First-principles data

r²SCAN run on ordered Mg₀.₅Hg₀.₅O (space group P6₃/mmc, No. 194) (remark: without LO-TO splitting) finished: ω_max(Γ) = 749 cm⁻¹
r2SCAN+D4 run on RbInO₂ (space group R3̄m, No. 166) finished: cell volume per atom = 15.4 A^3/atom
PBEsol run on Ba₂CuAgGe₆ (space group Amm2, No. 38) finished: cell volume per atom = 21.4 A^3/atom
optB88-vdW run on Ti7NbC4 (space group R3m) finished: cell volume per atom = 13.4 A^3/atom
HSE06 run on ordered Mg₀.₅Cd₀.₅S (space group I4̄2d, No. 122) finished: theoretical VBM–CBM gap = 3.25 eV
r²SCAN run on delafossite AgAlO2 (space group R-3m), at 12 GPa finished: unit-cell parameter a = 2.813 Å, lattice parameter c = 18.12 Å, crystal density = 6.693 g/cc, mean distance to the closest neighbouring atom = 1.929 Å, shortest Ag–neighbor distance in the first coordination shell = 2.068 Å, distance from silver to the furthest atom in its first coordination sphere = 2.068 Å [observed: AgAlO2 (3-layer polytype, R-3m) at ambient pressure: a = 2.89, c = 18.27 Å (powder)]
MACE-MPA-0+D3(BJ) (machine-learned potential) run on CaSc₂ZrO₆ (space group R3, No. 146) (remark: without LO-TO splitting) finished: ω_max(Γ) = 634 cm⁻¹
MACE-MPA-0 (machine-learned potential) run on BaY₂O₂ (space group I4/mmm, No. 139) finished: bulk modulus B = 32 GPa
MACE-MPA-0 (machine-learned potential) run on BaCaNi₂Ru₂Ge₄ (space group C222, No. 21) finished: modulus of rigidity (Hill average) = 33.82 GPa, E_VRH = 86.62 GPa, ω_max(Γ) of the simulation cell = 234.8 cm⁻¹, ΔH_mix relative to CaNiRuGe₂ (I4̄m2) and BaNiRuGe₂ (I4̄m2) = 39.94 meV per atom, νH = 0.281, longitudinal sound speed in the polycrystalline material = 4.035 km/s
HSE06 run on ZrTe (space group P6̄m2, No. 187) finished: lowest q = 0 optical phonon frequency ν_opt (minus sign if imaginary) = 206.9 cm⁻¹
rVV10 run on SnB₂O₃H₂ (space group P31m, No. 157), keeping the SnB₂O₃F₂ lattice finished: lowest q = 0 optical phonon frequency ν_opt (minus sign if imaginary) = 127.9 cm⁻¹
OFR2 run on ordered W₀.₅Mo₀.₅Ru (space group Cmmm, No. 65) finished: cell volume per atom = 14.5 A^3/atom